Computed values

PET-OMat-S (machine-learned potential) predicts that Sc2TeS (space group No. 160) (+2% biaxial strain in the (11-20) plane, other dimensions held) (remark: without LO-TO splitting) has a highest zone-center phonon frequency of 306 cm⁻¹.
HSE06 gives NbMoAl10 (space group No. 149) a computed band gap of 0.00 eV.
r2SCAN gives K2TlAsI6 (space group R3) a hole mass (harmonic mean over directions) of 0.253 m_e.
PET-OMAD-S (machine-learned potential) predicts that In5N2As2Sb (space group No. 160) has a shear modulus (Hill average) of 18.56 GPa, a Young's modulus (Hill average) of 50.61 GPa, an elastic constant C11 of 85.20 GPa, an elastic constant C12 of 48.43 GPa, an elastic constant C13 of 43.33 GPa and an elastic constant C33 of 121.8 GPa.
r2SCAN gives YGaF6 (space group No. 225) (+2% biaxial strain in the (001) plane) a lowest optical phonon at the zone centre (negative if imaginary) of 47.12 cm⁻¹, a mean electronic relative permittivity of 1.958, a long-wavelength refractive index (mean over directions) of 1.399 and a birefringence (extraordinary less ordinary index) of -0.003.
MS0 predicts that magnesia (space group No. 36) has a volume of 11.8 Å³ per atom. In experiments on MgO (Fm-3m), the volume is 9.31 Å³/atom (296 K, diffraction).
rev-vdW-DF2 gives silver gallium diselenide (space group No. 115) a volume of 25.6 Å³ per atom. As measured, AgGaSe2 (I-42d) has a volume of 24.42 Å³/atom (diffraction).
PBEsol predicts that CaRuGa2 (space group No. 123) has a resistivity at 300 K of 33.1 μΩ cm.